Computed values

PtSe2, 2D form, -1% biaxial strain in its plane; r2SCAN meta-GGA; ionisation energy 6.0 eV
TaMoS3Se in P3m1, #156; DFT (PBEsol); mean density of states in a window of roughly ±0.2 eV centred on EF 0.406 states/eV per atom
Be2Mn in P63/mmc, #194; DFT (PBEsol); mean atomic volume 8 Å3/atom
AgAlCl2Br2 in Cm; PBE+D3(BJ); E_f -1.1 eV/atom
ScRh6C2S2 in Pm, #6, +3% biaxial strain in the (100) plane; PET-OMat-S (machine-learned potential); E(ε) − E(0) 11.39 meV atom⁻¹; avg. in-plane stress (+ = tension) 4.288 GPa
HfSi2N4 in I-42d, #122; DFT (PBE); frequency of the lowest Γ-point optical mode (negative values denote imaginary frequencies) 63.86 cm-1; average electronic part of the relative permittivity 6.476; directionally averaged long-wavelength refractive index 2.545; birefringence (ne − no) -0.111
Hf3Si5C8 in P-4; DFT (PBEsol) (remark: doubtful: it includes the strain energy of another functional's geometry); E_f 0.0 eV/atom
L10 NiCu; DFT (PBE) (remark: doubtful); mean density of states in a window of roughly ±0.2 eV centred on EF 1.194 states/eV per atom
In4GaAsSb4 in R-3m, #166; PET-OMat-S (machine-learned potential); frequency of the lowest Γ-point optical mode (negative values denote imaginary frequencies) 24.37 cm-1
LaScNiO4 in I4mm, #107, at 2 GPa; MACE-MPA-0 (machine-learned potential); mean atomic volume 12 Å3/atom
Ta in Im-3m; TPSS; mean density of states in a window of roughly ±0.2 eV centred on EF 1.337 states/eV per atom; mean magnitude of the group velocity on the Fermi surface 5.974 10⁵ m/s
MgZnAl4O8 in Cm, #8, -1.5% biaxial strain in the (001) plane; DFT (PBE); calculated electronic band gap 3.3 eV
Si7C6Ge in Cm, #8; GFN1-xTB (tight binding); frequency of the lowest Γ-point optical mode (negative values denote imaginary frequencies) -564.2 cm-1
HfZr2TiSe8 in Amm2, #38; vdW-DF; mean atomic volume 29 Å3/atom
Hf3Co4Ni2Si6 in C2/m, #12; PET-OMat-S (machine-learned potential) (remark: without LO-TO splitting); highest Γ-point phonon frequency 506 cm-1
Ru3IrO8 in Cmmm, #65, +2% biaxial strain in the (010) plane; MACE-MPA-0 (machine-learned potential); mean atomic volume 11 Å3/atom
NiAs-type NiBi in P63/mmc, #194, +2% uniaxial strain along [0001]; r2SCAN meta-GGA; calculated electronic band gap 0.0 eV [expt.: unstrained NiBi (B8_1, P63/mmc): band gap = 0 eV (a metal, no gap)]
MgZnHg6SeSTe6 in R3m, -0.75% biaxial strain in the (0001) plane; PET-OMat-S+D3(BJ) (machine-learned potential); mean atomic volume 31 Å3/atom
ZrTaSi2 in P21/m, #11; PET-MAD-S 1.6 (machine-learned potential) (remark: without LO-TO splitting); highest Γ-point phonon frequency 436 cm-1
Mo3Co in Cmmm, #65; DFT (PBE); calculated electronic band gap 0.0 eV
SnSi3O8 in R3m; DFT (PBEsol); ρ 2.343 g/cm³; average distance from each atom to its closest neighbor 1.634 angstrom; cell length a 5.440 angstrom
Ga2AlAs3 in I-4m2, #119, +3% uniaxial strain along [110]; DFT (PBE); E(ε) − E(0) 4.928 meV atom⁻¹; tension-positive uniaxial stress 2.320 GPa
ReAg2Cl6 in R-3; r²SCAN+rVV10 (remark: not the ground state); cell length a 6.504 angstrom; unit-cell parameter c 16.62 angstrom; ρ 5.029 g/cm³; average distance from each atom to its closest neighbor 2.405 angstrom [expt.: a = 6.573, c = 16.731 Å (293 K, diffraction)]
SrCaO2 in P-6m2, #187, on the lattice of BaCaO2; HSE06@PBE; calculated lowest direct band-gap energy E_dir 4.337 eV
LiLaTiNbO6 in F-43m, #216; DFT (PBEsol); E_f -2.9 eV/atom
WZrSe4 in Pmn21, #31; rev-vdW-DF2; calculated electronic band gap 0.0 eV
HFeSe2 in Pnnm, #58, +1.5% biaxial strain in the (100) plane; DFT-LDA; total magnetic moment per atom 0.2 μB/atom
BiSbTe3, 2D form, -0.75% uniaxial strain in its plane, at right angles to a shortest lattice vector; DFT-LDA; ionisation energy 4.5 eV
Zr2SSe3, 2D form; DFT-LDA; calculated electronic band gap 0.3 eV
SiO2 in C2, #5, +1.5% biaxial strain in the (001) plane; DFT (PBE); conduction-band effective mass 0.58 m_e [expt.: SiO2 (amorphous): electron mass = 0.5 m_e (film, tunnelling effective mass, thermally grown thin oxide, Fowler-Nordheim tunnelling)]
RbH2PO4 in P21/m; PBE+D3(BJ); calculated electronic band gap 5.0 eV
WMoTe4, sheet; r2SCAN meta-GGA (remark: doubtful: it includes the strain energy of another functional's geometry); E_f -0.2 eV/atom